{"compound": "Zr₂HfGeO₈", "space_group": "I4̄, tetragonal", "system": "+1% (001) biaxial strain, out-of-plane dimension fixed", "method": "HSE06@PBE", "calculated band gap [eV]": 6.2}
{"compound": "ordered SnSe₀.₇₅S₀.₂₅", "space_group": "Pm3̄m, cubic", "method": "GW (G₀W₀@PBEsol)", "remark": "doubtful: the gap is so narrow that the bands may be crossed or inverted", "calculated band gap [eV]": 0.1, "measured": "SnSe0.75S0.25 (alloy, Pnma): band gap = 0.94 eV (300 K)"}